Q: What does PBEsol give for CdSn3Te4 [P4/mmm] (remark: without LO-TO splitting)?
A: The highest Γ-point phonon frequency is 114 cm-1.

Task: estimate the BEEF-vdW result for In4As2NP [#8] (remark: without LO-TO splitting).
Answer: highest Γ-point phonon frequency 416 cm-1

Task: estimate the CHGNet 0.3.0 (machine-learned potential) result for CuAgCoBr4 [I-4] (-1.5% uniaxial strain along [110]) (remark: without LO-TO splitting).
Answer: highest Γ-point phonon frequency 174 cm-1

Task: estimate the MACE-MPA-0+D3(BJ) (machine-learned potential) result for Ga2Al3As3Sb2 [#44] (+1.5% (001) biaxial strain) (remark: without LO-TO splitting).
Answer: highest Γ-point phonon frequency 338 cm-1

Q: What does r2SCAN give for PbSnTe2 [R3m] (remark: without LO-TO splitting)?
A: The highest Γ-point phonon frequency is 139 cm-1.
In the lab, Pb0.5Sn0.5Te (alloy, cubic rocksalt, Fm-3m) shows a highest zone-centre phonon of 41.13 cm⁻¹ (300 K, inelastic neutron scattering).

Q: What does PBEsol give for Na2LiNbS4 [P-42m] (remark: without LO-TO splitting)?
A: The highest Γ-point phonon frequency is 467 cm-1.

Task: estimate the r2SCAN result for VFe2ZnN [#123] (remark: not the ground state; without LO-TO splitting).
Answer: highest Γ-point phonon frequency 708 cm-1

Q: What does GFN1-xTB (tight binding) give for B2PAs [P-4m2] (remark: without LO-TO splitting)?
A: The highest Γ-point phonon frequency is 743 cm-1.

Q: What does PBEsol give for Pd4AuSn [#12] (under uniaxial strain of -1.5% in the [001] direction) (remark: without LO-TO splitting)?
A: The highest Γ-point phonon frequency is 206 cm-1.

Task: estimate the PET-MAD-S 1.6 (machine-learned potential) result for Pb2MgSnS4 [Pmm2] (remark: without LO-TO splitting).
Answer: highest Γ-point phonon frequency 252 cm-1

Q: What does optPBE-vdW give for ZrPd3 [#221] (remark: without LO-TO splitting)?
A: The highest Γ-point phonon frequency is 189 cm-1.

Q: What does r2SCAN give for Cd2Mg2SeTe3 [#160] (remark: without LO-TO splitting)?
A: The highest Γ-point phonon frequency is 278 cm-1.

Q: What does LDA give for Al2SnSe [#122] (remark: without LO-TO splitting)?
A: The highest Γ-point phonon frequency is 349 cm-1.

Task: estimate the rVV10 result for TiWS3Se [#156] (remark: without LO-TO splitting).
Answer: highest Γ-point phonon frequency 384 cm-1

Task: estimate the PBEsol result for CdPbF6 [#148] (lattice fixed to that of CdRhF6) (remark: without LO-TO splitting).
Answer: highest Γ-point phonon frequency 535 cm-1

Q: What does r2SCAN+D3(BJ) give for PdNb2S4Se2 [C2/m] (-0.5% uniaxial strain along [010]) (remark: without LO-TO splitting)?
A: The highest Γ-point phonon frequency is 382 cm-1.

Q: What does PBEsol give for LaNbO4 [#88] (under uniaxial strain of +3% in the [001] direction) (remark: without LO-TO splitting)?
A: The highest Γ-point phonon frequency is 795 cm-1.
Measurements on LaNbO4 (C2/c) find a highest zone-centre phonon of 803 cm⁻¹ (at room temperature, by Raman spectroscopy, on a polycrystal).

Q: What does PET-MAD-S 1.6 (machine-learned potential) give for FrK3Br4 [#65] (lattice fixed to that of FrK3Cl4) (remark: without LO-TO splitting)?
A: The highest Γ-point phonon frequency is 168 cm-1.

Task: estimate the PBEsol result for NaMgLaAg [#216] (remark: without LO-TO splitting).
Answer: highest Γ-point phonon frequency 198 cm-1

Q: What does PET-OMAD-S (machine-learned potential) give for CrB-type VB (remark: without LO-TO splitting)?
A: The highest Γ-point phonon frequency is 781 cm-1.

Q: What does r2SCAN give for CaPdO3 [#182] (remark: without LO-TO splitting)?
A: The highest Γ-point phonon frequency is 617 cm-1.

Task: estimate the MACE-MPA-0 (machine-learned potential) result for CaCo2Ge2 [#139] (remark: without LO-TO splitting).
Answer: highest Γ-point phonon frequency 263 cm-1

Q: What does PET-OMat-S (machine-learned potential) give for Ni2Ga2Si [P-3m1] (remark: without LO-TO splitting)?
A: The highest Γ-point phonon frequency is 314 cm-1.

Task: estimate the PBEsol result for SrRu3Ga2 [#191] (remark: without LO-TO splitting).
Answer: highest Γ-point phonon frequency 280 cm-1

Task: estimate the BLYP result for cubic CsCdCl3 (+4.5% (001) biaxial strain) (remark: without LO-TO splitting).
Answer: highest Γ-point phonon frequency 229 cm-1

Task: estimate the r2SCAN result for NaRa2O6I [#225] (remark: without LO-TO splitting).
Answer: highest Γ-point phonon frequency 696 cm-1

Task: estimate the r2SCAN result for SrHOBr [#186] (remark: without LO-TO splitting).
Answer: highest Γ-point phonon frequency 3747 cm-1

Task: estimate the PBEsol result for ScInSnAl [#47] (remark: without LO-TO splitting).
Answer: highest Γ-point phonon frequency 228 cm-1

Task: estimate the SevenNet-0 (machine-learned potential) result for CuAl2Se3Cl [#8] (remark: without LO-TO splitting).
Answer: highest Γ-point phonon frequency 450 cm-1

Task: estimate the CHGNet 0.3.0+D3(BJ) (machine-learned potential) result for Sr2PbO4-type Cd2SnO4 (shear strain of +3.6% between the [001] and [010] directions) (remark: without LO-TO splitting).
Answer: highest Γ-point phonon frequency 541 cm-1

Q: What does PET-MAD-S 1.6 (machine-learned potential) give for MgYAu2Cd2 [#164] ((0001) biaxial strain, ε∥ = +1.5%, ε⊥ = 0) (remark: without LO-TO splitting)?
A: The highest Γ-point phonon frequency is 223 cm-1.

Q: What does r2SCAN give for Hf3NbGa2N2 [#156] (remark: without LO-TO splitting)?
A: The highest Γ-point phonon frequency is 541 cm-1.